First-principles data

tetragonal Nb2 Ta5 (space group I4/mmm) by PET-OMAD-S (machine-learned potential) → volume 17.6 Å³ per atom
monoclinic Ag1 Pt2 Ru3 (space group Cm), under biaxial strain of -1% in the (001) plane by MS0 → calculated band gap 0.00 eV
tetragonal Hf4 N4 Nb1 (space group I4/m), under 10 GPa pressure by PET-OMAD-S (machine-learned potential) → volume 11.8 Å³ per atom
α-NiMoO₄ (space group C2/m), under biaxial strain of +0.8% in the (001) plane by DFT-PBEsol → largest spin moment on one atom 1.521 μB, energy relative to the unstrained cell 1.040 meV/atom, mean in-plane stress, positive in tension 1.747 GPa [measured: unstrained NiMoO4 (C2/m): ordered moment = 1.62 μB (for Ni, 1.5 K, neutron powder diffraction)]
rhombohedral Ag1 P1 Se1 Te1 (space group R3m) by SCAN+rVV10 → volume 26.8 Å³ per atom
cubic Pd7 Tl1 (space group Fm3̄m) by GFN1-xTB (tight binding) → lowest optical phonon at the zone centre (negative if imaginary) 65.83 cm⁻¹
tetragonal B4 N5 Sc1 (space group I4̄) by MS-PBEl → volume 7.3 Å³ per atom
tetragonal Ba1 Bi1 Cd1 Na1 (space group P4/nmm) by PET-OMat-S (machine-learned potential) → elastic constant C11 29.99 GPa, elastic constant C12 14.23 GPa, elastic constant C13 16.43 GPa, elastic constant C33 32.60 GPa, elastic constant C44 -1.99 GPa